{"formula": "magnesite (MgCO3)", "sg": "R-3c", "xc": "HSEsol", "remark": "of the electrons alone, at long wavelengths", "refraction index": 1.63, "n_max − n_min": 0.171, "lab value": "refractive index = 1.65 (magnesite, orientation-averaged, visible, relative to air), size of the birefringence = 0.202 (magnesite, single crystal, at 589 nm)"}
{"formula": "orthorhombic LuFeO3", "xc": "rev-vdW-DF2", "E_f [eV per atom]": -2.6}
{"formula": "mohite (Cu2SnS3)", "xc": "vdW-DF3-opt2", "lattice constant a [Å]": 6.659, "b [Å]": 11.531, "c lattice constant [Å]": 6.689, "β [°]": 109.68, "lab value": "a = 6.653, b = 11.537, c = 6.665 Å (single crystal, single-crystal X-ray diffraction, on the paper's own axes)"}
{"formula": "zinc-blende HgSe", "sg": "F-43m", "xc": "BLYP", "lattice constant a [Å]": 6.417, "lab value": "a = 6.08 Å (zincblende)"}
{"formula": "B2 YMg", "xc": "BEEF-vdW", "lattice constant a [Å]": 3.804, "lab value": "a = 3.789 Å (diffraction)"}
{"formula": "AlI3", "sg": "P21/c", "xc": "DFT-LDA", "E_f [eV per atom]": -0.6, "lab value": "formation enthalpy = -313.8 kJ/mol (298.15 K, evaluated thermochemical table)"}
{"formula": "L12 YPd3", "sg": "Pm-3m", "xc": "r2SCAN meta-GGA", "lattice constant a [Å]": 4.095, "lab value": "a = 4.074 Å (AuCu3 I type (L1_2))"}
{"formula": "CaGa2O4", "sg": "Pna21", "xc": "PBE0", "static ε_r": 11, "lab value": "CaGa2O4 (phase not stated): static permittivity = 10.6 (ceramic, at microwave frequency, sintered at 1275 C)"}
{"formula": "Na2In2SiS6", "sg": "Cc", "xc": "HSE06 hybrid DFT", "cell volume per atom [Å³ per atom]": 26, "lab value": "volume = 24.43 Å³/atom (293 K, diffraction)"}
{"formula": "Li2WO4", "sg": "R-3", "xc": "LAK", "E_f [eV per atom]": -2.5, "lab value": "formation enthalpy = -1604 kJ/mol (trigonal)"}
{"formula": "γ-CuTi-type ZrAg", "xc": "BLYP", "lattice constant a [Å]": 3.554, "c lattice constant [Å]": 6.743, "lab value": "a = 3.471, c = 6.603 Å (B11)"}
{"formula": "pseudobrookite MgTi2O5", "xc": "SCAN", "elastic constant C33 [GPa]": 271, "elastic constant C44 [GPa]": 82.9, "elastic constant C66 [GPa]": 56.1}